{"formula": "alpha-NaVO3", "sg": "C2/c", "xc": "HISS", "computed band gap [eV]": 5.76, "experiment": "band gap = 3.1 eV (powder, 295 K, diffuse reflectance)"}
{"formula": "Hf4GaSi", "sg": "I422", "xc": "DFT (r2SCAN)", "density [g/cm³]": 11.78, "mean distance to the nearest neighbour [Å]": 2.753, "lattice constant a [Å]": 6.619, "lattice constant c [Å]": 5.225, "mean distance from Hf to its 15 nearest neighbours [Å]": 3.198}
{"formula": "SnGe5Te6", "sg": "Cm", "xc": "r²SCAN-L", "computed widest gap near the Fermi level [eV]": 0.608, "computed gap between filled and empty levels [eV]": 0.608}
{"formula": "PdAg5Sn2", "sg": "P3m1", "case": "(11-20)-oriented surface, slab thickness = 6.1 Å", "xc": "PET-OMAD-S (machine-learned potential)", "surface energy [J/m²]": 0.70}